Q: What does r2SCAN+D3 give for PtTe (R-3m)?
A: The atomic volume is 22.8 Å³ per atom.
Experiment gives it a volume of 22.65 Å³/atom (diffraction).

Task: estimate the r2SCAN, Reuss's bound at 300 K result for filled skutterudite LaRu4Sb12.
Answer: bulk modulus K 99 GPa
When LaRu4Sb12 (Im-3) is measured, the bulk modulus is 98 GPa.

Q: What does HISS give for Rb2AgVS4 (Fddd) (on the r2SCAN+rVV10 structure)?
A: The calculated minimum vertical gap between the valence and conduction bands is 2.85 eV.

Task: estimate the revPBE result for gamma'-MoC (P63/mmc).
Answer: bulk modulus K 326 GPa

Q: What does vdW-DF2 give for rock-salt SrTe (Fm-3m)?
A: The formation energy is -1.87 eV/atom.

Q: What does r2SCAN+rVV10 give for B2 RuAl?
A: The isotropic modulus of rigidity is 119 GPa, the effective isotropic Young modulus Y is 303 GPa, the isotropic Poisson ratio ν is 0.277, the elastic tensor component C11 is 354 GPa, the elastic tensor component C12 is 163 GPa and the elastic tensor component C13 is 163 GPa.
Measurements on it find a shear modulus of 106 GPa (polycrystal, experimental column of Table 8), a Young's modulus of 271 GPa (polycrystal, experimental column of Table 8) and a Poisson's ratio of 0.28 (polycrystal, experimental column of Table 8).

Q: What does vdW-DF-cx give for BaV6O11 (P63/mmc)?
A: The spin moment of vanadium is 1.13 μB.

Task: estimate the revPBE result for Ba2GdInTe5 (Cmc21).
Answer: calculated minimum vertical gap between the valence and conduction bands 0.82 eV

Task: estimate the PBE0 result for MnP-type NiSi.
Answer: bulk modulus K 187 GPa
In experiments on NiSi (Pnma), the bulk modulus is 165 GPa (powder, 300 K, synchrotron X-ray diffraction in a diamond anvil cell).

Q: What does PBE+U give for VCl3 (R-3)?
A: The atomic volume is 28.5 Å³ per atom.
Measurements on VCl3 (R-3) find a volume of 22.62 Å³/atom (diffraction).

Task: estimate the hybrid DFT (HSE06) result for inverse spinel CoFe2O4 (Imma).
Answer: calculated energy band gap 2.05 eV

Task: estimate the HSE06+D3 result for Ba4Ga4SnSe12 (P-421c).
Answer: length of lattice vector a 13.489 angstrom and unit cell dimension c 6.396 angstrom
As measured, it has a = 13.607, c = 6.51 Å (tetragonal).

Task: estimate the AM05 result for Heusler Pd2ZrIn.
Answer: atomic volume 17.4 Å³ per atom

Q: What does r2SCAN+D4 give for antifluorite Rb2S (Fm-3m)?
A: The formation energy is -1.20 eV/atom.
Experiment gives Rb2S (Fm-3m) a formation enthalpy of -1.2 eV/atom (298 K).

Q: What does B3LYP give for wolframite-type MnMoO4 (remark: of the electrons alone, at long wavelengths)?
A: The optical index n is 2.31 and the linear birefringence is 0.253.
In experiments on MnMoO4 (C2/m), the refractive index is 2.11 (mean index, strongly birefringent).

Task: estimate the optB88-vdW result for V2CAs (P63/mmc).
Answer: atomic volume 11.9 Å³ per atom

Task: estimate the revPBE+D3 result for CeCoIn5 (P4/mmm).
Answer: net spin moment 0.12 μ_B/atom

Task: estimate the MS2 result for P2Se5 (P21/c).
Answer: formation energy -0.03 eV/atom

Q: What does SCAN give for SbSBr (Pnma)?
A: The length of lattice vector a is 8.431 angstrom, the cell length b is 3.961 angstrom and the unit cell dimension c is 10.008 angstrom.
Experimentally, it has a = 8.26, b = 3.97, c = 9.79 Å (diffraction, on the paper's own axes).

Q: What does B3LYP give for Pb2V2O5(SeO3)2 (P-1)?
A: The atomic volume is 15.2 Å³ per atom.
As measured, it has a volume of 14.04 Å³/atom (293 K, diffraction).

Task: estimate the SCAN result for antifluorite Li2Se (Fm-3m).
Answer: formation energy -1.42 eV/atom
Experimentally, it has a formation enthalpy of -425.8 kJ/mol (electrochemistry and calorimetry).

Q: What does PBE+D3 give for RbAuCl4 (C2/c)?
A: The length of lattice vector a is 12.321 angstrom, the cell length b is 5.803 angstrom, the unit cell dimension c is 9.989 angstrom and the β is 101.60 degrees.
Experimentally, it has b = 5.902 Å (crystal structure determination, on the paper's own axes).

Task: estimate the DFT-PBEsol result for defect chalcopyrite ZnIn2Te4.
Answer: length of lattice vector a 6.102 angstrom and unit cell dimension c 12.306 angstrom
When it is measured, a = 6.12 Å (x-ray diffraction).

Q: What does RPBE give for ZnMn2O4 (I41/amd)?
A: The atomic volume is 11.6 Å³ per atom.
In experiments on it, the volume is 10.80 Å³/atom (diffraction).

Q: What does r2SCAN+D4 give for Sm2Mn3Sb4S12 (C2/m) (remark: 4f moments left out)?
A: The spin moment of manganese is 4.22 μB.

Task: estimate the HSEsol result for tetragonal gamma-LiAlO2.
Answer: Debye temp. 687 K
Measurements on LiAlO2 (phase not stated) find a Debye temperature of 676 K (calorimetric, low-temperature heat capacity).

Task: estimate the hybrid DFT (HSE06) result for chalcopyrite CdSiAs2.
Answer: length of lattice vector a 5.917 angstrom and unit cell dimension c 10.954 angstrom
Measurements on it find a = 5.884, c = 10.882 Å (chalcopyrite, 298 K).

Task: estimate the RPBE result for B1 YSb.
Answer: bulk modulus K 56 GPa
In experiments on YSb (Fm-3m), the bulk modulus is 58 GPa (synchrotron powder X-ray diffraction under pressure).

Task: estimate the DFT (LDA) result for zincochromite (ZnCr2O4).
Answer: atomic volume 9.7 Å³ per atom
When it is measured, the volume is 10.32 Å³/atom (298 K, diffraction).

Q: What does B3LYP give for K3NaSn3Se8 (P4/nbm)?
A: The calculated energy band gap is 2.65 eV.
Experimentally, K3NaSn3Se8 (tetragonal) has a band gap of 2.2 eV.

Task: estimate the BLYP result for δ-Er2S3 (P21/m).
Answer: atomic volume 24.5 Å³ per atom
In the lab, it shows a volume of 22.95 Å³/atom (diffraction).

Task: estimate the HSE06+D3 result for stibiocolumbite (NbSbO4).
Answer: formation energy -2.15 eV/atom